| Crystal | Symmetry | Functional | Result | experimental value |
|---|---|---|---|---|
| hexagonal close-packed ruthenium | - | GFN1-xTB (tight binding) | lowest Γ-point phonon frequency excluding acoustic modes (imaginary reported as negative) 159.3 cm^-1 | - |
| rock-salt lutetium monosulfide | Fm-3m, cubic | DFT-PBE | volume 19.4 A^3/atom | volume 18.85 Å³/atom (diffraction) |